Simulation summary

Compound  Space group  Theory  Atomic volume [Å3/atom]  experiment
inverse spinel MgFe2O4  No. 91  r2SCAN  10.4  volume = 9.98 Å³/atom (diffraction)
orthorhombic SrCaMgP2  No. 36  r2SCAN+rVV10  24.6  -
GeSb2Se4  R3m  vdW-DF-cx  25.2  -
YTiSbO6  P312  r2SCANh  12.4  -
rhombohedral HfZr3N4  No. 166  revTPSS  11.9  -
tetragonal In4SbSe3  No. 139  r2SCAN+rVV10  25.4  -
SbB3O6  C2  r2SCAN  11.0  -
rock-salt SrPo  -  r2SCAN  40.3  volume = 39.23 Å³/atom (diffraction)
monoclinic Sr3WO6  No. 14  r2SCAN  14.8  -
tetragonal Zr4AuIn3  No. 123  r2SCAN  21.3  -
tetragonal TiSn2O6  No. 136  r2SCAN+rVV10  11.5  -
tetragonal Y2SbTe  No. 123  r2SCAN  29.6  -
TbPdIn  P-62m  r2SCAN  21.8  -
tetragonal HgSb2  No. 98  r2SCAN+rVV10  31.9  -
orthorhombic Li3BS3  No. 62  HSE06+D3  16.6  volume = 18.05 Å³/atom (293 K, diffraction)
CaFe2O4-type SrIn2O4  -  r2SCAN  13.3  volume = 13.10 Å³/atom (diffraction)
Dy2MgTiO6  P21/c  PBE0  11.2  -
monoclinic Sr2GeO4  No. 14  r2SCAN+rVV10  14.7  -
tetragonal Ru2Al3  No. 139  r2SCAN  13.5  -
tetragonal Ca2ZnGa7  No. 115  r2SCAN  19.5  -
tetragonal Pb4HfTi3O12  No. 107  HSE06  13.6  -
BaLaRh4  F-43m  r2SCAN  19.3  -
tetragonal CuIn2AsTe2  No. 119  r2SCAN  29.7  -
tetragonal Ga4SiSb2Te  No. 121  HSE06+D3  26.3  -
V4Si2C  Pbam  r2SCAN  12.2  -
tetragonal SrNb7O9  No. 123  r2SCAN  12.7  -
AgCdInSe3  I-42d  r2SCAN+rVV10  27.9  -
tetragonal MnCo2Al4  No. 139  r2SCAN  12.6  -
tetragonal CuHg2BSe4  No. 82  HSE06  22.5  -
cubic Al8SbAs7  No. 216  HSE06  23.7  -
Zr5Se8  Cm  r2SCAN+rVV10  23.6  -
Sc2AsSe  R-3m  r2SCAN  20.5  -